Simulation summary

ScH<sub>2</sub>Cl in #166
functional: HSE06 hybrid DFT
calculated E<sub>g</sub>^dir: 0.92 eV
calculated band gap including spin-orbit coupling: 0.75 eV

Gd<sub>4</sub>NS<sub>3</sub>Cl<sub>3</sub> in #186
functional: r2SCAN meta-GGA
calculated E<sub>g</sub>^dir: 3.10 eV

ZnAl<sub>2</sub>SiO<sub>6</sub> in #15
functional: HSE06 hybrid DFT
calculated E<sub>g</sub>^dir: 5.93 eV
calculated band gap including spin-orbit coupling: 5.69 eV

Ag2NiInF8 in P2/m
functional: HSE06 hybrid DFT
calculated E<sub>g</sub>^dir: 0.33 eV

BaZnCr<sub>2</sub>O<sub>8</sub> in #148
functional: HSE06 hybrid DFT
calculated E<sub>g</sub>^dir: 4.15 eV
calculated band gap including spin-orbit coupling: 4.11 eV

rhombohedral CsZn2UCl8 in R-3
functional: HSE06 hybrid DFT
calculated E<sub>g</sub>^dir: 3.23 eV

Ag2Zn3F8 in C2/m
functional: HSE06 hybrid DFT
calculated E<sub>g</sub>^dir: 3.60 eV
calculated band gap including spin-orbit coupling: 3.54 eV

Fe2TiO5 in C2/c
functional: HSE06 hybrid DFT
calculated E<sub>g</sub>^dir: 3.44 eV
experimental value: Fe2TiO5 (alloy, Cmcm): smallest direct gap = 2.16 eV (diffuse reflectance)

Ba<sub>4</sub>SnAs<sub>4</sub> in #137
functional: HSE06 hybrid DFT
calculated E<sub>g</sub>^dir: 0.84 eV
calculated band gap including spin-orbit coupling: 0.77 eV
calculated E<sub>g</sub>^dir (with SOC): 0.77 eV

C<sub>11</sub>H<sub>16</sub>N<sub>4</sub>O in #2
functional: HSE06 hybrid DFT
calculated E<sub>g</sub>^dir: 4.80 eV
calculated band gap including spin-orbit coupling: 4.71 eV

K<sub>2</sub>RuO<sub>2</sub>F<sub>4</sub> in #12
functional: r2SCAN meta-GGA
calculated E<sub>g</sub>^dir: 1.47 eV

LiBa<sub>2</sub>AgP<sub>2</sub> in #187
functional: r2SCAN+rVV10
calculated E<sub>g</sub>^dir: 1.05 eV